Simulation summary

Crystal & Space group & System & Functional & Remark & Calculated direct gap E_g,dir [eV] & observed \\
\hline
AuGaSe2 & P4_2/m, #84 & - & DFT (PBEsol) & - & 2.539 & - \\
CdZnS2 & Pna2_1, #33 & (110) slab, thickness t = 10.3 Å & DFT (r2SCAN) & - & 2.039 & - \\
In2AlSb3 & Imm2, #44 & (010) slab, thickness t = 6.8 Å & DFT (r2SCAN) & - & 1.025 & - \\
Hf3TiS8 & R-3m, #166 & two-dimensional crystal, 1 ML & HSE06+D3 & - & 1.584 & - \\
ScBi2AlO6 & P21/c & (010) surface, 5.6 Å film & HISS & - & 4.120 & - \\
scheelite lutetium orthoniobate & I4_1/a, #88 & (001) slab, thickness t = 5.4 Å & HISS & - & 6.753 & - \\
MgTlO6I & P312, #149 & (11-20) slab, thickness t = 5.2 Å & hybrid DFT (HSE06) & - & 3.154 & - \\
Ca3TaN3 & Cmcm, #63 & (001) slab, thickness t = 7.6 Å & hybrid DFT (HSE06) & - & 0.513 & - \\
Na4HgP2 & R-3m, #166 & - & HSE06@PBE & - & 1.804 & - \\
CuInS2 (copper indium disulfide) & R3m, #160 & (11-20) slab, thickness t = 3.9 Å & r2SCAN+D4 & - & 1.766 & bulk CuInS2 (chalcopyrite, I-42d): band gap = 1.53 eV (single crystal, 300 K, spectroscopic ellipsometry) \\
Cs3F2Cl & P-3m1, #164 & (10-10) slab, thickness t = 7.6 Å & hybrid DFT (HSE06) & - & 5.643 & - \\
Hf2Zr2S7Se & Cm, #8 & - & HSE06+D3(BJ) & - & 1.592 & - \\
Pb3CdSSe3 & Imm2, #44 & - & rVV10 & - & 1.043 & - \\
NaYTl2Cl6 & R-3, #148 & (10-10) slab, thickness t = 8.7 Å & hybrid DFT (HSE06) & - & 4.852 & - \\
NaCNS & Pnma, #62 & (010) slab, thickness t = 10.0 Å & HSE12s & - & 5.164 & - \\
Pb2HgO2Cl2 & C2/m, #12 & two-dimensional crystal, 2-layer slab & DFT-LDA & - & 2.372 & - \\
ZrNbO4 & I41md & (110) surface, 9.6 Å film & hybrid DFT (HSE06) & - & 0.715 & - \\
AlSiCN & P3m1, #156 & - & HSEsol & - & 5.341 & - \\
CdZn3Se3Te & P3m1 & (11-20) surface, 4.1 Å film & HISS & - & 3.823 & - \\
Bi2OS2 & C2/m, #12 & two-dimensional crystal, 1 ML & r2SCAN+rVV10 & - & 2.299 & bulk Bi2OS2 (tetragonal layered, CeOBiS2 type, P4/nmm): band gap = 0.99 eV (powder, diffuse reflectance) \\
CsSnBi & P6_3mc, #186 & (10-10) slab, thickness t = 4.0 Å & hybrid DFT (HSE06) & - & 0.688 & - \\
half-Heusler VRuSb & F-43m, #216 & (110) slab, thickness t = 12.7 Å & DFT-LDA & doubtful: the gap is so narrow that the bands may be crossed or inverted & 0.194 & - \\
TlBr & P63/mmc & (11-20) surface, 11.2 Å film & sX-LDA & - & 2.672 & bulk TlBr (Pm-3m): smallest direct gap = 3.02 eV \\
YGaF6 & Fm-3m & (001) surface, 4.1 Å film & HISS & - & 7.471 & - \\